tetragonal ZnCoBa2N in P4/mmm by SevenNet-l3i5 (machine-learned potential) -> volume 24.9 Å³/atom
triclinic C18H4I4N4S4 in P-1, at 2 GPa by PET-MAD-S 1.6+D3(BJ) (machine-learned potential) -> volume 14.2 Å³/atom
monoclinic MnCoY2CSi2 in Cm by SevenNet-0 (machine-learned potential) -> volume 15.9 Å³/atom
rhombohedral AuSbO2 in R-3m by AM05 -> volume 16.1 Å³/atom
GeBiSe3 in R-3 by HSE06+D3 -> volume 28.5 Å³/atom
BaCa2Al in Cmcm by hybrid DFT (HSE06) -> volume 40.6 Å³/atom
tetragonal AlGaMg6 in P4/mmm by PET-OMAD-S (machine-learned potential) -> volume 20.3 Å³/atom
orthorhombic Cu3Au4 in Immm by DFT-PBEsol -> volume 14.6 Å³/atom
Nb2MoReS8 in P3m1 by rVV10 -> volume 19.3 Å³/atom
Rh5Cu2 in Immm, -1.2% uniaxial strain along [001] by hybrid DFT (HSE06) -> volume 13.1 Å³/atom
monoclinic Si5C in P2/m, (001) plane strained biaxially by -2.25% by PET-OMAD-S (machine-learned potential) -> volume 15.7 Å³/atom
tetragonal C4H8I4Sn in P-421c, at 4.5 GPa by rVV10 -> volume 15.4 Å³/atom; vs measured: C4H8I4Sn (P-421c) at ambient pressure: volume 19.25 Å³/atom (298 K, diffraction)
monoclinic Pb6Se5 in C2/m by DFT (r2SCAN) -> volume 30.6 Å³/atom
cubic AgScCs2Cl6 in Fm-3m by hybrid DFT (HSE06) -> volume 29.4 Å³/atom
orthorhombic ScAgTeS in I212121 by DFT (r2SCAN) -> volume 28.6 Å³/atom
orthorhombic BiZnAg in Cmcm by r2SCAN+rVV10 -> volume 22.2 Å³/atom
orthorhombic PdK2F3Cl in Amm2 by PET-MAD-S 1.6 (machine-learned potential) -> volume 19.7 Å³/atom
rhombohedral Al5Ag9Si in R3 by r2SCAN+rVV10 -> volume 17.6 Å³/atom
TiSn3Se8 in P-3m1 by rev-vdW-DF2 -> volume 25.2 Å³/atom
ScPd2Ga4 in R-3m by optPBE-vdW -> volume 17.4 Å³/atom
La2Ru2SnSi in P4mm by DFT (r2SCAN) -> volume 23.4 Å³/atom
rhombohedral Ga2Cr5C3 in R-3m, at 8 GPa by DFT-PBEsol -> volume 9.9 Å³/atom
cubic Cr in Im-3m, (001) plane strained biaxially by +0.5% by DFT (LDA) -> volume 10.9 Å³/atom; vs measured: unstrained Cr (Im-3m): volume 11.99 Å³/atom (diffraction)
orthorhombic Hg4CdS2Se3 in Imm2 by Stillinger-Weber (force field) -> volume 26.8 Å³/atom